Simulation summary

| Formula | Space group | Case | Method | Remark | Work function [eV] | measured |
|---|---|---|---|---|---|---|
| ZrRu2Si2 | - | slab cut parallel to the (100) plane, thickness t ≈ 8 Å (ordered-cell indices) | rMS-RPBEl | - | 4.60 | - |
| Zr | Fm-3m | (110) surface, 7.9 Å film | DFT-r2SCAN | - | 3.13 | Zr (P63/mmc): work function 4.1 eV (thermionic emission) |
| (11-20)-oriented La2BiTe surface | R-3m, #166 | slab thickness = 6.9 Å | DFT-PBEsol | - | 3.24 | - |
| (010)-oriented Zr3Co2Ga4 surface | C2/m, #12 | slab thickness = 8.1 Å | DFT (LDA) | - | 4.44 | - |
| (101)-oriented Nb4CrSi3 surface | I4/mcm, #140 | slab thickness = 10.9 Å | DFT-r2SCAN | - | 4.08 | - |
| (0001)-oriented alpha-cobalt surface | P6_3/mmc, #194 | slab thickness = 9.9 Å | DFT-r2SCAN | - | 4.99 | work function 5.1 eV (hcp, (0001) face, 300 K, photoemission) |
| (010)-oriented WV2IrO8 surface | Imm2, #44 | slab thickness = 9.9 Å | DFT-PBEsol | - | 5.23 | - |
| TiW2NbO8 | - | slab cut parallel to the (010) plane, around 10 Å in thickness, indices relative to the ordered structure's axes, outermost O exchanged for Se | DFT-PBEsol | - | 4.75 | - |
| Ni4Au2Sn7 | - | slab cut parallel to the (001) plane, around 8 Å in thickness, indices relative to the ordered structure's axes, outermost Sn exchanged for Pb | HSEsol | - | 4.61 | - |
| (100)-oriented LaGaAl3 surface | I4mm, #107 | slab thickness = 6.4 Å | DFT-r2SCAN | - | 4.01 | - |
| Hf2AsP | R3m | (11-20) surface, 10.9 Å film | DFT-r2SCAN | - | 3.96 | - |
| (110)-oriented Ag2Cu7 surface | Immm, #71 | slab thickness = 8.4 Å | GAM | - | 4.38 | - |
| (10-10)-oriented La2Ir surface | P-3m1, #164 | slab thickness = 3.6 Å | MGGAC | - | 3.06 | - |
| Ta2Nb | I4/mmm | (100) surface, 8.2 Å film | DFT-r2SCAN | - | 3.62 | - |
| (010)-oriented NbW2Mo surface | Immm, #71 | slab thickness = 9.0 Å | AM05 | - | 4.23 | - |
| Pd2Au8Ag | - | slab cut parallel to the (110) plane, thickness t ≈ 8 Å (ordered-cell indices) | DFT-HSE06 | - | 4.93 | - |
| (100)-oriented Fe2Al surface | I4/mmm, #139 | slab thickness = 7.2 Å | r²SCAN+rVV10 | - | 3.90 | - |
| (11-20)-oriented MgLaSc2Pd4 surface | R-3m, #166 | slab thickness = 9.1 Å | r²SCAN+D3(BJ)-ATM | - | 3.55 | - |
| (001)-oriented AuCuIn surface | I4/mmm, #139 | slab thickness = 20.4 Å | r²SCAN+SOC | - | 4.31 | - |
| (101)-oriented VAu3 surface | P4/nmm, #129 | slab thickness = 9.1 Å | DFT-HSE06 | - | 4.68 | - |
| (11-20)-oriented La2BiS surface | R-3m, #166 | slab thickness = 10.9 Å | DFT-HSE06 | - | 2.95 | - |
| (110)-oriented B2 ScAg surface | Pm-3m, #221 | slab thickness = 14.4 Å | DFT (LDA) | - | 3.28 | - |
| (001)-oriented Nb6Mn5Ru surface | Immm, #71 | slab thickness = 6.5 Å | MS-B86bl | - | 4.21 | - |
| PtTa2Se6 | - | point defect Sn(Ta) in a sheet, 1 in every 6 substituted | r²SCAN+SOC | doubtful | 5.51 | - |